Compound	Symmetry	experiment	Method	Formation energy from the elements [eV atom⁻¹]
tetragonal LaNO₅Ta₂	P4/mmm, tetragonal	-	DFT (r2SCAN)	-2.97
BaPd2Pb2	P4/nmm	-	DFT (PBEsol)	-0.51
hexagonal PbSrTl	P6₃/mmc, hexagonal	-	DFT (r2SCAN)	-0.41
rhombohedral Li₂NaPd₃	R3m, rhombohedral	-	DFT (r2SCAN)	-0.28
orthorhombic AlN₅SiTh₂	Ima2, orthorhombic	-	DFT (r2SCAN)	-1.64
tetragonal F₂Zn	I4/m, tetragonal	F2Zn (P42/mnm): formation enthalpy -764.4 kJ/mol (298 K, fluorine bomb calorimetry)	DFT (r2SCAN)	-2.54
trigonal MoO₄Tl₂	-	-	r²SCAN+rVV10	-1.67
trigonal AgO₄Re	P3₁21, trigonal	AgO4Re (I41/a): formation enthalpy -736.4 kJ/mol	DFT (r2SCAN)	-1.36
tetragonal Po₆SrTe₂	P4/nmm, tetragonal	-	DFT (PBEsol)	-0.35
LuMgRh2	Fm-3m	-	r²SCAN+rVV10	-0.78
CaInN	P63mc	-	r²SCAN+rVV10	-0.66
hexagonal B₂Ir₃Th	P6/mmm, hexagonal	-	r²SCAN+rVV10	-0.74
MgNi2Sn	Fm-3m	-	DFT (r2SCAN)	-0.23
monoclinic Ba₂O₆PbW	C2/m, monoclinic	-	hybrid DFT (HSE06)	-2.33
tetragonal AlAuTe₂	I4̄2d, tetragonal	-	DFT (r2SCAN)	-0.35
ZnCN2	P3121	-	DFT (r2SCAN)	-0.11
LiCaTeI	P4/mmm	-	r²SCAN+rVV10	-1.59
TlPb3S3F	P3m1	-	r²SCAN+rVV10	-0.95
orthorhombic F₅H₄NO	Fmm2, orthorhombic	-	rev-vdW-DF2	-1.29
monoclinic O₄TiZr	P2/c, monoclinic	O4TiZr (Pbcn): formation enthalpy -2024.1 kJ/mol (298 K)	DFT (r2SCAN)	-3.53
NaTl4	I4/mmm	-	DFT (r2SCAN)	0.02
orthorhombic Ga₂I₄Sr	Cmcm, orthorhombic	-	r²SCAN+rVV10	-0.94
rhombohedral CaCdO₆Sn₂	R3, rhombohedral	-	hybrid DFT (HSE06)	-1.85
hexagonal FLi	P6₃/mmc, hexagonal	FLi (rock-salt, Fm-3m): formation enthalpy -146.3 kcal/mol, or -3.172 eV/atom	DFT (r2SCAN)	-3.06